We ran r²SCAN on cubic AlBe2Rh (Fm-3m, no. 225) and found that its heat of formation is -0.43 eV atom⁻¹. Experimentally, Ga0.25Al0.75N (alloy, wurtzite, P63mc) has a band gap of 5.25 eV (film, 300 K, deep-UV photoluminescence). We ran HSE on monoclinic ordered Ga0.25Al0.75N (Cm, no. 8) and found that its theoretical bandgap is 4.89 eV.